First-principles data

| Formula | Symmetry | Method | Result | expt. |
|---|---|---|---|---|
| Fe2Cr3O8 | P63mc | r²SCAN+U | formation energy from the elements -2.03 eV/atom | - |
| Hg2MoO4 | P2/c | r²SCAN+rVV10 | volume per atom 18.6 Å³ per atom | - |
| rocksalt mercuric telluride | - | r²SCAN+rVV10 | total magnetic moment per atom 0.00 μ_B/atom | - |
| NaSiBO4 | I-4 | DFT-r2SCAN | volume per atom 10.7 Å³ per atom | NaSiBO4 (P63): volume = 10.25 Å³/atom (diffraction) |
| Na4MgGe2Se6 | C2 | DFT-r2SCAN | calculated bandgap energy 2.34 eV | band gap = 2.53 eV |
| Ca7N | C2/m | r²SCAN+rVV10 | maximum local magnetic moment 0.03 μ_B; magnetization 0.02 T; modulus of the electron spin polarization P(EF) 9 % | - |
| thallium(I) fluoride | I213 | DFT-PBE | volume per atom 20.3 Å³ per atom | TlF (Pma2): volume = 20.52 Å³/atom (diffraction) |
| SmMg2Cu2Sb3 | P3m1 | DFT-r2SCAN | formation energy from the elements -0.60 eV/atom | - |
| C5H4O2S2 | P-1 | r²SCAN+D4 | formation energy from the elements -0.24 eV/atom | - |
| lithium holmium tetrafluoride | Cmmm | r²SCAN+rVV10 | shear modulus μ 49.7 GPa; modulus of elasticity in tension 128 GPa | - |
| Cu3AsS4 | I-42m | DFT-HSE06 | calculated bandgap energy 1.20 eV | band gap = 1.2 eV |
| BaPdO2 | P4/mmm | DFT-HSE06 | volume per atom 15.8 Å³ per atom | - |